Computed values

Q: What does HSE06 give for the Fe_Mn defect in CdMnBr4 (R-3m) (1/4 substitution) (remark: doubtful)?
A: The calculated widest DOS gap near the Fermi level EF is 2.168 eV.

Task: estimate the HSE06 result for Mn substituting for Li (11-fold site) in Li4CaSb2 (R-3m) (1 in 28) (remark: doubtful: the moment doesn't fit the electron count, so bands are partly filled on this k-mesh).
Answer: calculated widest DOS gap near the Fermi level EF 0.977 eV, calculated ε(lowest unoccupied) − ε(highest occupied) 0.000 eV, total magnetic moment per cell 4.75 μB and largest local magnetic moment (spin contribution) 4.402 μB

Q: What does LDA give for MgZn2O3 (Pm)?
A: The calculated widest DOS gap near the Fermi level EF is 1.362 eV and the calculated ε(lowest unoccupied) − ε(highest occupied) is 1.362 eV.
As measured, MgZn2O3 (alloy, P63mc) has a band gap of 3.99 eV (film, optical transmission).

Q: What does LAK give for MgHgSeTe (Pmm2)?
A: The calculated widest DOS gap near the Fermi level EF is 0.919 eV and the calculated ε(lowest unoccupied) − ε(highest occupied) is 0.919 eV.

Q: What does PBEsol give for the Te_Y defect in B1 yttrium nitride (1/16 substitution)?
A: The calculated widest DOS gap near the Fermi level EF is 0.413 eV and the calculated ε(lowest unoccupied) − ε(highest occupied) is 0.000 eV.
In the lab, undoped YN (Fm-3m) shows a band gap of 1.5 eV.

Q: What does HSE06 give for a neutral Cd-on-Zn antisite (site 1 of 2) in CdHgZnS3 (Pmm2) (24-atom cell)?
A: The calculated widest DOS gap near the Fermi level EF is 1.673 eV and the calculated ε(lowest unoccupied) − ε(highest occupied) is 1.673 eV.

Task: estimate the HSE06 result for Co substituting for Si (site 1 of 3) in open-framework Si (Si24) (Cmcm) (1 in 60).
Answer: calculated widest DOS gap near the Fermi level EF 0.546 eV, calculated ε(lowest unoccupied) − ε(highest occupied) 0.546 eV, total magnetic moment per cell 1 μB and largest local magnetic moment (spin contribution) 1.761 μB
In experiments on undoped Si (orthorhombic o-Si24 (CAS zeolite type), Cmcm), the band gap is 1.3 eV (quasidirect, approximate).

Q: What does HSE06 give for the Vac_S (q = 0) defect (site 2 of 5) in Pb7S5SeTe (Cm) (supercell size: 42 atoms)?
A: The calculated widest DOS gap near the Fermi level EF is 0.432 eV and the calculated ε(lowest unoccupied) − ε(highest occupied) is 0.406 eV.

Task: estimate the DD-PBE0 result for the Sn_Sb defect in RaSb2O6 (P-31m) (1/12 substitution).
Answer: calculated widest DOS gap near the Fermi level EF 4.590 eV, calculated ε(lowest unoccupied) − ε(highest occupied) 0.000 eV, total magnetic moment per cell 1 μB and largest local magnetic moment (spin contribution) 0.152 μB

Task: estimate the HSE06 result for Cs2In2As2O (C2/m).
Answer: calculated widest DOS gap near the Fermi level EF 1.684 eV and calculated ε(lowest unoccupied) − ε(highest occupied) 1.684 eV

Q: What does r2SCANh give for the Ga_In defect (site 2 of 6) in In6AlP7 (R3m) (1/18 substitution)?
A: The calculated widest DOS gap near the Fermi level EF is 1.775 eV and the calculated ε(lowest unoccupied) − ε(highest occupied) is 1.775 eV.

Task: estimate the HSE06 result for SrSe2 (C2/c).
Answer: calculated widest DOS gap near the Fermi level EF 1.502 eV and calculated ε(lowest unoccupied) − ε(highest occupied) 1.502 eV

Q: What does HSE06 give for Al6PAs3Sb2 (P3m1)?
A: The calculated widest DOS gap near the Fermi level EF is 1.160 eV and the calculated ε(lowest unoccupied) − ε(highest occupied) is 1.160 eV.

Task: estimate the r2SCAN+D3(BJ)-ATM result for Rb2PdF2Cl2 (Cmmm) (remark: doubtful).
Answer: calculated widest DOS gap near the Fermi level EF 2.262 eV

Q: What does HSE06 give for Cu3NbS2Te2 (Cmm2)?
A: The calculated widest DOS gap near the Fermi level EF is 1.774 eV and the calculated ε(lowest unoccupied) − ε(highest occupied) is 1.774 eV.

Q: What does LDA give for the W_Li defect (site 1 of 2) in Föppl-structure lithium peroxide (with 6.25% tungsten)?
A: The calculated widest DOS gap near the Fermi level EF is 2.396 eV and the calculated ε(lowest unoccupied) − ε(highest occupied) is 0.000 eV.
When undoped LiO (P63/mmc) is measured, the optical gap is 3.0 eV (powder, 295 K, UV/Vis diffuse reflectance).

Task: estimate the TM result for LuVO4 (C2/c).
Answer: calculated widest DOS gap near the Fermi level EF 2.868 eV and calculated ε(lowest unoccupied) − ε(highest occupied) 2.868 eV
Experimentally, LuVO4 (I41/amd) has a band gap of 3.8 eV (single crystal).

Task: estimate the HSE06 result for a neutral Rb-on-K antisite in RbKMgH4 (I4mm) (63-atom cell).
Answer: calculated widest DOS gap near the Fermi level EF 4.359 eV and calculated ε(lowest unoccupied) − ε(highest occupied) 4.359 eV

Task: estimate the HSE06 result for the Al_Zn defect in MgCdZnSe3 (Imm2) (1/5 substitution).
Answer: calculated widest DOS gap near the Fermi level EF 2.201 eV and calculated ε(lowest unoccupied) − ε(highest occupied) 0.000 eV

Task: estimate the HSE06 result for MgCd4Zn3O8 (P3m1).
Answer: calculated widest DOS gap near the Fermi level EF 1.041 eV and calculated ε(lowest unoccupied) − ε(highest occupied) 1.041 eV

Task: estimate the DD-PBE0 result for KAg3ZrSe4 (P-43m).
Answer: calculated widest DOS gap near the Fermi level EF 2.531 eV and calculated ε(lowest unoccupied) − ε(highest occupied) 2.531 eV

Task: estimate the HISS result for the Vac_Nb (q = 0) defect in Rb3NbSe3Te (R3m) (supercell size: 32 atoms).
Answer: calculated widest DOS gap near the Fermi level EF 1.442 eV, calculated ε(lowest unoccupied) − ε(highest occupied) 1.442 eV, total magnetic moment per cell 1 μB and largest local magnetic moment (spin contribution) 0.415 μB

Q: What does PBE0@PBE give for the Vac_Cl (q = 0) defect in vacancy-ordered double perovskite cesium tellurium chloride (Fm-3m) (supercell size: 36 atoms)?
A: The calculated widest DOS gap near the Fermi level EF is 2.276 eV, the calculated ε(lowest unoccupied) − ε(highest occupied) is 2.276 eV, the total magnetic moment per cell is 0.999 μB and the largest local magnetic moment (spin contribution) is 0.288 μB.
Measurements on undoped Cs2TeCl6 (Fm-3m) find an optical gap of 3.15 eV (powder, 300 K, UV-vis absorption).

Task: estimate the HSE06 result for the In_Ge defect in Ta2GeO6 (Cc) (1/4 substitution).
Answer: calculated widest DOS gap near the Fermi level EF 1.449 eV, calculated ε(lowest unoccupied) − ε(highest occupied) 1.449 eV, total magnetic moment per cell 1 μB and largest local magnetic moment (spin contribution) 0.235 μB